Computed values

At the PBEsol level, ScYPt₂ (#123) shows a resistivity times mean free path, ρλ (mean over directions) of 8.834 10⁻¹⁶ Ω m², a resistivity times mean free path, ρλ (in the basal plane) of 8.840 10⁻¹⁶ Ω m², a resistivity times mean free path, ρλ (along c) of 8.820 10⁻¹⁶ Ω m², a Poisson's ratio (Hill average) of 0.362, a longitudinal speed of sound in a polycrystal of 4.063 km/s and a transverse speed of sound in a polycrystal of 1.887 km/s.
According to r2SCAN, Cs₂RbKS₂ (#115) has a density of 3.044 g/cm³, a mean distance to the nearest neighbour of 3.421 Å, a lattice constant a of 5.597 Å, a lattice constant c of 7.915 Å, a mean distance from Rb to its 4 nearest neighbours of 3.448 Å and a mean distance from Cs to its 4 nearest neighbours of 3.428 Å.
At the MS2 level, Ba3Sr (Fm-3m) shows an energy of formation of 0.0 eV per atom.
According to r2SCAN+SOC, HfPd (#63) has a density of states within about 0.2 eV of the Fermi level of 0.582 states/eV per atom and a mean Fermi velocity of 3.483 10⁵ m/s.
According to PBEsol, KLaTi₂O₆ (#12) (remark: doubtful) has a mean electron mass of 1.70 electron masses.
According to HSE06, VMnAl2 (F-43m) (-3% uniaxial strain along [110], other dimensions held) (remark: without LO-TO splitting) has a top optical phonon of 456 cm⁻¹.
At the r2SCAN level, 4H-Ge (-2.4% uniaxial strain along [11-20]) shows an energy relative to the unstrained cell of 6.085 meV/atom and a uniaxial stress, positive in tension of -3.626 GPa.
According to HISS, Ca2NI (P63/mmc) (at 1 GPa) has a computed band gap of 3.9 eV.
At the r2SCAN level, FeSi-type CoSi (+2.4% uniaxial strain along [110]) (remark: without LO-TO splitting) shows a top optical phonon of 442 cm⁻¹. Experiment gives unstrained CoSi (P213) a highest zone-centre phonon of 420 cm⁻¹ (single crystal, infrared reflectivity).
At the r2SCAN level, SrLaCu₂P₂ (#164) shows a resistivity times mean free path, ρλ (along c) of 372.2 10⁻¹⁶ Ω m².
According to PBEsol, MgBeGe2As4 (I-4) has an energy of formation of -0.2 eV per atom.
According to ωB97X, CaZrN₂ (#166) has a computed smallest direct gap of 6.784 eV.
According to PET-OMat-S (machine-learned potential), LuAu₄In (#65) has a volume of 20 Å³ per atom.
At the r2SCAN level, MgCd₂Hg₂Se₅ (#119) (-1.2% uniaxial strain along [110]) shows a lowest optical phonon at the zone centre (negative if imaginary) of 15.40 cm⁻¹.
According to r2SCAN, high-temperature Ru₂Ge₃ (+3% biaxial strain in the (001) plane) has a strain normal to the (001) plane of -2.479 %.
At the vdW-DF-C09 level, TiSnTaSe₆ (#156) (remark: doubtful: it includes the strain energy of another functional's geometry) shows an energy of formation of -0.7 eV per atom.